RPBE gives the (11-20) surface of ScHfSi (P63/mmc) (4.7 Å film) a work function of 3.08 eV.

DFT-LDA gives KNi2Se2(100) surface (I4/mmm) (7.7 Å slab) a work function of 4.11 eV.

DFT (PBEsol) predicts that half-Heusler ScAuSn(110) surface (6.8 Å slab) has a work function of 4.35 eV.

DFT (PBE) gives Hf3CN2(10-10) surface (P6_322) (14.2 Å slab) a work function of 3.23 eV.

DFT-LDA predicts that rock-salt TaC(001) surface (9.0 Å slab) has a work function of 3.69 eV. In experiments on it, the work function is 4.3 eV ((001) face, experiment quoted from Aizawa).

MS2 gives ZnSiPAs(11-20) surface (R3m) (9.7 Å slab) a work function of 4.94 eV.

DFT (PBEsol) gives the (001) surface of Fe2CoPt (Cmcm) (8.1 Å film) a work function of 4.92 eV.

DFT-LDA gives ZrTiN(100) surface (Pmn2_1) (6.3 Å slab) a work function of 3.34 eV.